DFT results

rev-vdW-DF2 predicts that monoclinic Ge4SSeTe2 (No. 6) (under biaxial strain of -2% in the (001) plane) has a largest Te–ligand distance in the first coordination shell of 2.860 Å and a relative change in the (001) interplanar spacing of 1.038 %.
PBEsol predicts that matlockite (PbFCl) (P4/nmm) (at 4 GPa) has a volumetric change of -5.694 %.
RPBE predicts that tetragonal Ga2Co3Ni2Fe3 (No. 99) has a magnetic moment of 1.35 μB per atom.
PBE predicts that monoclinic GaIn5P2Sb4 (No. 8) (under biaxial strain of +2% in the (001) plane) has a largest In–ligand distance in the first coordination shell of 2.935 Å and a relative change in the (001) interplanar spacing of -1.186 %.
rev-vdW-DF2 gives h-BN (under biaxial strain of -2% in the (0001) plane) a relative change in the (0001) interplanar spacing of -0.354 %.
PET-MAD-S 1.6 (machine-learned potential) predicts that tetragonal InMgAg4La2 (No. 123) has a shear modulus (VRH average) of 5.77 GPa, a Young's modulus (Voigt–Reuss–Hill average) of 16.78 GPa, an elastic tensor component C11 of 67.14 GPa, an elastic tensor component C12 of 58.29 GPa, an elastic tensor component C13 of 56.46 GPa and an elastic tensor component C33 of 72.86 GPa.
PW91 predicts that cubic BAs (F-43m) has a cell volume per atom of 14.0 Å^3/atom. In the lab, it shows a volume of 13.63 Å³/atom (diffraction).
MACE-MPA-0 (machine-learned potential) predicts that trigonal Pd3Co5SiGe3 (No. 156) has an elastic tensor component C44 of 40.30 GPa, a Poisson's ratio (Hill) of 0.425, an isotropic aggregate VP of 4.622 km/s, an aggregate shear-wave velocity VS of 1.672 km/s and a Debye temperature derived from elastic moduli of 239.7 K.
PBEsol predicts that trigonal HfKCsF6 (No. 156) (under biaxial strain of -2.4% in the (0001) plane) has a cell length a of 6.019 Å, a unit-cell edge length c of 4.959 Å, a calculated density of 4.958 g cm⁻³, an average nearest-neighbor distance of 2.188 Å, a shortest Cs–X distance (X in the first shell) of 2.980 Å and a largest Cs–ligand distance in the first coordination shell of 3.190 Å.
LDA gives trigonal ordered SnS1.5Se0.5 (No. 156) (remark: doubtful: it includes the strain energy of another functional's geometry) a formation enthalpy of -0.51 eV/atom.
PBEsol gives an atomically thin sheet of MoTe2 (+1.2% uniaxial strain along the shortest lattice vector) (remark: without LO-TO splitting) an ω_max(Γ) of 296 cm-1.
CHGNet 0.3.0 (machine-learned potential) gives rhombohedral Mn3MgLi2O8 (No. 166) (under biaxial strain of -2.4% in the (0001) plane) a cell volume per atom of 10.0 Å^3/atom.
LAK predicts that LuScO3 (P3m1) (remark: doubtful: the cell is unstable against strain in DFT) has a K0 of 171 GPa.
LDA predicts that cubic GeHf5N8 (No. 216) has a linear birefringence (e-ray index minus o-ray index) of 0.000.
WC gives tetragonal CoHfLi2P2 (No. 115) a formation enthalpy of -0.72 eV/atom.
r²SCAN predicts that rhombohedral MoNbN2 (No. 166) has a theoretical bandgap of 0.00 eV.